First-principles data

We ran DFT-PBEsol on the (010) surface of Nb2GeS [Imm2] (3.5 Å film) and found that its density of states within about 0.2 eV of the Fermi energy is 0.855 states/eV per atom.
We ran HSE06@PBE on an YNbO₄(001) slab [No. 13] (film thickness 8.0 Å) and found that its computed band-gap energy is 5.60 eV. As measured, bulk YNbO4 (monoclinic fergusonite, C2/c) has a band gap of 4.55 eV (powder, UV-vis diffuse reflectance).
When a CoNi₂Si₆(001) slab [No. 71] (film thickness 17.0 Å) is calculated with RPBE, the vacuum work function is 4.58 eV.
When Rb3PtO2 [P42/mnm] is calculated with DFT-PBE, the lowest zone-center optical phonon frequency (negative if imaginary) is 12.98 cm⁻¹.
When IrAl₃ [No. 221] is calculated with DFT (r2SCAN), the density of states within about 0.2 eV of the Fermi energy is 0.250 states/eV per atom and the average Fermi velocity is 9.890 10⁵ m/s.
When K₂NO₈I [No. 119] is calculated with DFT-PBE (remark: doubtful), the average nearest-neighbour interatomic distance is 1.818 Å.
When an ordered Hg₀.₅Zn₀.₅S₀.₅Se₀.₅(112̄0) slab [No. 160] (film thickness 12.2 Å) is calculated with DFT (r2SCAN) (remark: doubtful: it includes the strain energy of another functional's geometry), the specific surface energy is 0.31 J m⁻².
We ran DFT-PBE on a (110) film of ordered Zn₀.₅Cd₀.₅O (roughly 9 Å in thickness, a {100} face of the cubic parent, outermost cadmium substituted with strontium) and found that its average nearest-neighbour interatomic distance is 2.175 Å, its vertical distance between the top and bottom atoms is 7.678 Å and its substituent–host nearest-neighbor distance in the film is 2.325 Å.
When VMo₂NbO₈ [No. 35] is calculated with CHGNet 0.3.0 (machine-learned potential) (remark: doubtful: it relaxed to a cell whose proportions differ from the given one's by over 8%), the average volume per atom is 11.9 Å³/atom.
We ran MACE-MPA-0 (machine-learned potential) on CoCuSi₂ [No. 31] and found that its G_VRH is 56.98 GPa and its VRH-averaged elastic modulus E is 150.7 GPa.
We ran DFT (r2SCAN) on an ordered In₀.₈Al₀.₂Sb(010) slab [No. 8] (film thickness 6.9 Å) and found that its computed minimum direct energy gap is 0.701 eV.
We ran DFT (r2SCAN) on a neutral O monovacancy (VO) (site 1 of 2) in PbSb₂O₃S₃ [No. 8] (27-atom simulation cell) and found that its mean outward relaxation of the nearest neighbours around the defect is 0.090 Å and its largest displacement magnitude among host-lattice atoms is 0.488 Å.